compound  symmetry  case  functional  remark  result  experimental value
Pt2ZnAl  P4/mmm  -  HSE06  -  E_form -0.95 eV atom⁻¹  -
Rb3NaI4  Cmmm  -  PET-OMat-S (machine-learned potential)  -  lowest ω_opt(Γ) (< 0 if imaginary) 24.83 cm-1  -
ordered Sn0.125Ge0.125Si0.75  No. 111  biaxial ε_∥ = -1.2%, (001) plane  PBEsol on HSE06 bands+SOC  doubtful  electron mobility averaged over all directions at 300 K 3023 cm2/V·s; average electron mobility in the strained plane at 300 K 2307 cm2/V·s; electron drift mobility at 300 K, perpendicular to the strain plane 4456 cm2/V·s; Tr(μ_h)/3 at T = 300 K 3658 cm2/V·s; 300 K average hole mobility in the plane of the applied strain 3755 cm2/V·s; μ_h,⊥ (⊥ to strained plane, T = 300 K) 3463 cm2/V·s  -
Hf3Rh6Zn2Ga intermetallic  No. 71  under an applied pressure of 5 GPa  r2SCAN  -  DOS within ~0.4 eV of E_F 0.422 states/eV per atom  -
MnCo2AuN  P4/mmm  -  PBEsol  -  elastic constant C13 126.8 GPa; elastic constant C33 324.1 GPa; elastic constant C44 72.03 GPa; largest atomic spin magnetic moment 2.831 μ_B; ν_VRH 0.311; longitudinal sound speed in the polycrystalline material 5.429 km/s  -
VZr2S3Se3  No. 156  -  r2SCAN+rVV10  without LO-TO splitting  highest-frequency Γ mode without LO–TO splitting 341 cm-1  -
Rb3YBr6 (rubidium yttrium bromide)  No. 148  -  r2SCAN+rVV10  -  atomic volume 39.5 Å^3/atom  -
SrGa2H2 (strontium gallium hydride)  No. 164  -  PBEsol  -  lattice constant a 4.354 Å; length of lattice vector c 4.581 Å; density 5.057 g cm⁻³; mean nearest-neighbour (NN) spacing 1.864 Å  a = 4.393, c = 4.699 Å (diffraction)